Q: What does GW (G₀W₀@PBE) give for Al3P2Sb [I-4m2] (+1.6% biaxial strain in the (001) plane)?
A: The calculated smallest direct gap is 1.898 eV.

Task: estimate the PBEsol result for AlCuIrRu [P3m1] (remark: without LO-TO splitting).
Answer: highest optical phonon frequency at Γ 352 cm⁻¹

Task: estimate the CHGNet 0.3.0 (machine-learned potential) result for Cu [Fm-3m].
Answer: mean atomic volume 11.8 Å³/atom
Experiment gives it a volume of 11.83 Å³/atom (diffraction).

Task: estimate the PBEsol result for SrPb [P4/mmm].
Answer: mean atomic volume 32.6 Å³/atom
In experiments on SrPb (Cmcm), the volume is 35.66 Å³/atom (diffraction).

Q: What does PBEsol give for wolframite InO4Ta [P2/c] (remark: without LO-TO splitting)?
A: The highest optical phonon frequency at Γ is 804 cm⁻¹.
Experimentally, it has a highest zone-centre phonon of 829 cm⁻¹ (powder, Raman scattering).

Task: estimate the MACE-MPA-0 (machine-learned potential) result for NaO2Rh [R-3m] (on the lattice of CuRhO2) (remark: without LO-TO splitting).
Answer: highest optical phonon frequency at Γ 739 cm⁻¹

Task: estimate the PET-OMAD-S (machine-learned potential) result for NaCl-type BrNa.
Answer: mean atomic volume 26.1 Å³/atom
Experimentally, BrNa (Fm-3m) has a volume of 26.65 Å³/atom (305 K, diffraction).

Task: estimate the PET-OMAD-S (machine-learned potential) result for CN3Nb4 [P4/mmm].
Answer: VRH shear modulus G 150.2 GPa, E_Hill 387.1 GPa, elastic stiffness c11 497.3 GPa, elastic stiffness c12 286.0 GPa, elastic stiffness c13 140.7 GPa and elastic stiffness c33 616.8 GPa

Q: What does r2SCAN give for rock-salt TiC [Fm-3m] (at 9 GPa)?
A: The mean atomic volume is 9.8 Å³/atom.
When TiC (Fm-3m) at ambient pressure is measured, the volume is 10.13 Å³/atom (diffraction).

Q: What does PBEsol give for w-BN (+1% biaxial strain in the (10-10) plane)?
A: The minimum optical phonon frequency ω_min at the Γ point (imaginary modes negative) is 465.8 cm⁻¹, the directionally averaged lattice thermal conductivity κ_L at 300 K is 643.2 W/m-K, the κ_L perpendicular to c at 300 K is 661.2 W/m-K, the lattice thermal conductivity parallel to c (300 K) is 607.4 W/m-K and the average lattice thermal conductivity of the isotopically pure crystal at 300 K is 1214 W/m-K.
In the lab, unstrained BN (F-43m) shows a thermal conductivity of 760 W/(m K) (300 K). In the lab, unstrained BN (hexagonal (α-BN), P63/mmc) shows a thermal conductivity of 2.9 W/(m K) (along c). In the lab, unstrained BN (hexagonal, P63/mmc) shows a thermal conductivity of 585 W/(m K) (in the basal plane, bulk, boron-10 isotopically enriched).

Task: estimate the LDA result for Br4K2Pt [P4/mmm].
Answer: calculated band gap 1.25 eV

Q: What does PET-OMAD-S (machine-learned potential) give for CdPbSe3Sn [P3m1]?
A: The compression modulus is 55 GPa.

Q: What does PBEsol give for AgAl3 [Cmmm] (on the lattice of CuAl3)?
A: The average distance from each atom to its closest neighbor is 2.724 Å and the avg. NN distance at the Ag site (12 neighbors) is 2.752 Å.

Q: What does PBEsol give for rock salt BrCs?
A: The compression modulus is 13 GPa.
Experiment gives BrCs (CsCl structure, Pm-3m) a bulk modulus of 15.93 GPa (298 K, from single-crystal elastic constants).

Task: estimate the PBEsol result for AlCuPt2 [P3m1].
Answer: density ρ 14.25 g cm⁻³, average distance from each atom to its closest neighbor 2.556 Å, cell length a 2.769 Å, c-axis length 8.437 Å and avg. NN distance at the Pt site (12 neighbors) 2.755 Å

Task: estimate the PBEsol result for PdTe2 [P-3m1] (-2.4% biaxial strain in the (0001) plane).
Answer: bulk resistivity at room temperature 17.5 μΩ cm
When unstrained PdTe2 (P-3m1) is measured, the resistivity is 23 μΩ cm (single crystal, 295 K, electrical transport).